* K2AgCrTe2 (Pccm): DFT (r2SCAN) energy of formation -0.68 eV/atom
* cementite-type Pd₃Si: DFT-PBE shear modulus 43.2 GPa, Young's modulus 119 GPa
* Co₄CaO₅ (Pna2₁, orthorhombic): r2SCAN+U net moment 0.00 μB/atom
* AuLiSe (Fddd, orthorhombic): r2SCAN+rVV10 shear modulus 8 GPa, Young's modulus 22 GPa
* ZnC2O4 (C2/m): DFT (r2SCAN) density 3.50 g/cm³, energy above competing phases 180 meV/atom, cohesive energy 5.25 eV/atom
* PbK₄O₃ (P1̄, triclinic): a fit to the RPA's screening (on r2SCAN's bands) inverse range of the screening 1.21 Å⁻¹
* BaNi₂P₂O₈ (R3̄, rhombohedral): DFT-PBE energy of formation -1.99 eV/atom
* Ga₄Au₃Pd₃Sr₂ (P6/mmm, hexagonal): DFT (r2SCAN) density 9.61 g/cm³, energy above competing phases 66 meV/atom, states at Fermi level 0.43 per eV per atom
* AgLaSeI₂ (R3̄m, rhombohedral): r2SCAN+rVV10 volume 35.9 Å³/atom
* gadolinium vanadate (P3₁21, trigonal): DFT (r2SCAN) volume 16.1 Å³/atom; vs lab value: GdVO4 (I41/amd): volume 13.86 Å³/atom (293 K, diffraction)
* IrTeCl (P6₃mc, hexagonal): r2SCAN+rVV10 volume 23.8 Å³/atom
* CrBaSeS (P2₁/m, monoclinic): DFT-PBE largest atomic moment 2.93 μB, magnetisation 0.00 T, lead of parallel spins over the best other order -311 meV per magnetic atom
* ThBi₂O₃Se₂ (P4/nmm, tetragonal): DFT (r2SCAN) net moment 0.00 μB/atom
* Ru2CrSb (Fm-3m): DFT (r2SCAN) volume 14.9 Å³/atom
* Al₄CaSrO₈ (Imm2, orthorhombic): DD-r2SCANH with spin-orbit coupling computed band gap 8.07 eV
* Ta5Co3Sn4 (P-43m): DFT (r2SCAN) volume 18.9 Å³/atom